Calculated properties

We ran hybrid DFT (HSE06) on Zr2Ta2SiGe (Imma, no. 74) and found that its density of states N(E) averaged over approximately EF ± 0.4 eV is 0.314 states/eV per atom.
We ran PET-OMAD-S (machine-learned potential) on PtSi (P4/nmm) and found that its atomic volume is 14 Å³/atom. Experimentally, PtSi (Pnma) has a volume of 14.95 Å³/atom (diffraction).
When Nb2Ni (P6_3/mmc, no. 194) is calculated with hybrid DFT (HSE06), the computed VBM–CBM gap is 0.0 eV.
When Ca2CdTe3 (P-3m1, no. 164) (in the unit cell of Ca2MgTe3) is calculated with DFT (r2SCAN), the lowest q = 0 optical phonon frequency ν_opt (minus sign if imaginary) is 57.83 1/cm, the average high-frequency dielectric constant is 7.328 and the mean long-wavelength refractive index is 2.707.
We ran DFT (PBEsol) on AgZn5 (P-62m) and found that its atomic volume is 14 Å³/atom.
We ran DFT (r2SCAN) on YScPt4Al2 (P-6m2) and found that its bulk resistivity at room temperature is 19 micro-ohm cm.
When InAsS (P2_1/m, no. 11) (uniaxial strain ε = +1.6% along [100]) is calculated with DFT (r2SCAN), the lattice parameter a is 4.090 Å, the b lattice parameter is 3.888 Å, the unit-cell edge length c is 8.489 Å, the density is 5.479 g/cm³, the average distance from each atom to its closest neighbor is 2.534 Å and the shortest bond length from S to its first coordination sphere is 2.544 Å.
When Ga3AlInBi3Sb2 (P1, no. 1) is calculated with DFT (r2SCAN), the mean bond length at the In site for 4-fold coordination is 2.882 Å.
We ran DFT (PBEsol) on MAX-phase Ti2AlN (-1% (0001) biaxial strain) and found that its atomic volume is 13 Å³/atom.
When NaGeH (P21/m) (on the lattice of NaSnH) is calculated with DFT (PBEsol), the lowest q = 0 optical phonon frequency ν_opt (minus sign if imaginary) is 71.87 1/cm.
When Li2TlAlSe4 (I-4, no. 82) (-1% (001) biaxial strain) is calculated with DFT (PBEsol), the static dielectric constant κ is 11.
We ran WC on MgCeSn (I4/mmm, no. 139) and found that its atomic volume is 26 Å³/atom.
When Al5P4As (I-4m2, no. 119) is calculated with PET-OMAD-S (machine-learned potential), the atomic volume is 21 Å³/atom.
We ran hybrid DFT (HSE06) on Be2SeS (Cmmm) and found that its largest normal-mode wavenumber at the simulation cell's Brillouin-zone center is 606.0 1/cm, its alloy formation enthalpy from the P42/mnm parent compounds BeS and BeSe is 7.645 meV/atom and its hole effective mass mh* harmonically averaged over directions is 0.579 m₀.
We ran DFT (PBEsol) on K2SrMg2S4 (C2/m, no. 12) and found that its conduction-band effective mass is 0.31 m₀.
When KLiRbIrH6 (F-43m) is calculated with DFT (PBEsol), the conduction-band effective mass is 0.46 m₀.